{"compound": "Mo8MnCoPt2Ni4", "space_group": "I4/mmm", "method": "r2SCAN", "energy of formation [eV per atom]": -0.03}
{"compound": "Cd2Sn2AsP3", "space_group": "C2, No. 5", "method": "r2SCAN", "volume [Å³ per atom]": 26.2}
{"compound": "Sr2MgWO6", "space_group": "I4/m", "system": "(100) surface, 8.3 Å film", "method": "PBEsol", "ionization potential [eV]": 5.41}
{"compound": "Cd6TeS3Se2", "space_group": "Cm, No. 8", "system": "neutral vacant selenium site (site 1 of 2), 36-atom cell, chemical potentials of the pure elements", "method": "r2SCAN+D3(BJ)-ATM", "remark": "doubtful: it includes the strain energy of another functional's geometry", "defect formation energy [eV]": 2.80}
{"compound": "Ga4AlAs5", "space_group": "I-4, No. 82", "system": "(100) surface, 4.5 Å thick film", "method": "PBEsol", "mean distance to the nearest neighbour [Å]": 2.472, "distance between the film's outermost nuclei [Å]": 3.890, "shortest distance between two atoms [Å]": 2.426}
{"compound": "K2NaAlF6 (dipotassium sodium hexafluoroaluminate)", "space_group": "Fm-3m, No. 225", "method": "HSE06@PBE", "computed band gap [eV]": 9.49}
{"compound": "Na2CdCl4", "space_group": "Pbam", "method": "BLYP", "volume [Å³ per atom]": 26.1}
{"compound": "cubic strontium fluoride", "system": "(110) surface, 8.2 Å thick film", "method": "r2SCAN", "electron affinity [eV]": 0.55}
{"compound": "C40 niobium disilicide", "system": "(0001) surface, 6.6 Å thick film", "measured": "bulk NbSi2 (P6222): band gap 0 eV (a metal, no gap)", "method": "vdW-DF-C09", "computed band gap [eV]": 0.00}
{"compound": "TaIrSi", "space_group": "Pnma, No. 62", "system": "nickel atom occupying an iridium lattice site, sublattice concentration 1/8", "method": "PET-OMat-S (machine-learned potential)", "substitution energy [eV]": 0.43}
{"compound": "indium antimonide-I", "system": "(110) surface, 9.4 Å thick film", "method": "PBEsol", "remark": "doubtful: it includes the strain energy of another functional's geometry", "surface energy [J/m²]": 0.47}
{"compound": "Fe2CoNi", "space_group": "Pmmm, No. 47", "system": "(110) surface, 8.2 Å thick film", "method": "PBE", "work function [eV]": 4.83}
{"compound": "In3P2Sb", "space_group": "I-4m2, No. 119", "system": "(100) surface, 8.6 Å thick film", "method": "PBEsol", "ionization potential [eV]": 4.71}
{"compound": "rock-salt magnesium oxide", "system": "(110) surface, 14.9 Å thick film", "measured": "MgO (Fm-3m): mean surface energy 1 J/m² (298 K, in vacuum)", "method": "LDA", "remark": "doubtful: it includes the strain energy of another functional's geometry", "surface energy [J/m²]": 2.53}
{"compound": "LaB6", "space_group": "Pm-3m", "system": "(111) surface, 9.5 Å film", "measured": "work function 2.8 eV (single crystal, (111) face, 300 K, field-emission retarding potential)", "method": "PBEsol", "work function [eV]": 4.15}
{"compound": "RhCo", "space_group": "P-6m2", "system": "neutral Rh vacancy, under +2% of biaxial strain in the (0001) plane, 36-atom cell, Co-rich", "method": "PET-OMat-S (machine-learned potential)", "defect formation energy [eV]": 2.05}